GeSiO₄ (space group No. 9) by WC (remark: doubtful: it includes the strain energy of another functional's geometry) => formation energy -2.16 eV per atom
Au2AsPO8 (space group C2) by DFT-LDA (remark: doubtful) => hole mass (harmonic mean over directions) 2.716 m_e
ZnIr₃Y₂ (space group No. 166) by r2SCAN meta-GGA => volume 17.7 Å³ per atom
Ge₂CN₄ (space group No. 41) by PET-OMAD-S (machine-learned potential) => formation energy -0.02 eV per atom
1T-VSe2 (space group P-3m1), +4.5% shear strain between [1-100] and [11-20] by BEEF-vdW => density of states within about 0.2 eV of the Fermi level 0.523 states/eV per atom, mean Fermi velocity 2.621 10⁵ m/s, spin polarisation near the Fermi level 13.77 %, largest spin moment on one atom 0.923 μB, energy relative to the unstrained cell 5.417 meV/atom, shear stress 1.770 GPa
AlCo₂FeC (space group No. 123) by r2SCAN meta-GGA => magnetic moment 0.79 μB per atom
NbSrNO₂ (space group No. 46) by DFT (PBEsol) => lowest optical phonon at the zone centre (negative if imaginary) -87.38 cm⁻¹
ZnCuScMg (space group No. 216) by DFT (PBEsol) => computed band gap 0.00 eV
RhRbS₂ (space group No. 166) by DFT (PBEsol) => elastic constant C33 93.43 GPa, elastic constant C44 38.02 GPa, Poisson's ratio (Hill average) 0.270, longitudinal speed of sound in a polycrystal 4.927 km/s, transverse speed of sound in a polycrystal 2.764 km/s, elastic Debye temperature 335.3 K
cubic CdS (space group No. 216) by PET-MAD-S 1.6 (machine-learned potential) => volume 25.4 Å³ per atom; vs expt.: volume 24.81 Å³/atom (diffraction)
Ag₂LuY₃O₄ (space group No. 38) by DFT (PBEsol) => density of states within about 0.4 eV of the Fermi level 0.200 states/eV per atom, shear modulus (Hill average) 36.67 GPa, Young's modulus (Hill average) 96.28 GPa, highest zone-centre vibration of the computed cell 598.5 cm⁻¹, energy of mixing from Y2AgO2 and Lu2AgO2 in the I4/mmm structure 1.702 meV/atom, Poisson's ratio (Hill average) 0.313
LaNaOSe (space group P4/nmm) by BEEF-vdW => formation energy -2.35 eV per atom
Y₄Te₃SeS₃ (space group No. 5) by DD-r2SCANH => computed smallest direct gap 2.470 eV
ScZn₂NO₂ (space group No. 36) by MACE-MPA-0 (machine-learned potential) => lowest optical phonon at the zone centre (negative if imaginary) 107.7 cm⁻¹
RhKSe₂ (space group No. 160), biaxial ε_∥ = -1.5%, (0001) plane by PBEsol+DMFT => largest lasting moment of a d shell in the paramagnet 0.000 μB, largest instantaneous moment of a d shell 1.162 μB
Zn₂CdCs₂O₄ (space group No. 12) by r2SCAN meta-GGA => formation energy -1.42 eV per atom
Ta2RuAl3 (space group R-3m), on the lattice of Hf2RuAl3 by HISS => density of states within about 0.2 eV of the Fermi level 0.518 states/eV per atom
Mo₃W₄ (space group No. 160) by r2SCAN+D3(BJ)-ATM+SOC => volume 15.7 Å³ per atom
Cu2AlBS4 (space group I-4), +0.8% biaxial strain in the (001) plane by SevenNet-0 (machine-learned potential) (remark: without LO-TO splitting) => highest zone-center phonon 549 cm⁻¹
Zn3Hg2Te5 (space group R3m), on the lattice of Cd3Hg2Te5 by SCAN0 => computed smallest direct gap 1.137 eV
PtTa₅ (space group No. 12), biaxial ε_∥ = +0.75%, (100) plane by r2SCAN meta-GGA => volume 17.6 Å³ per atom
Ba2HfOS3 (space group Immm) by r2SCAN+D3(BJ) => hole mass (harmonic mean over directions) 0.657 m_e
Cd₃Mg₂Se₅ (space group No. 119), biaxial ε_∥ = -0.5%, (001) plane by DFT (PBEsol) (remark: doubtful) => mean electronic relative permittivity 6.291, long-wavelength refractive index (mean over directions) 2.508
RuCeBa₂O₆ (space group No. 225) by vdW-DF-cx+U => density of states within about 0.2 eV of the Fermi level 0.352 states/eV per atom, spin polarisation near the Fermi level -93.87 %, largest spin moment on one atom 1.387 μB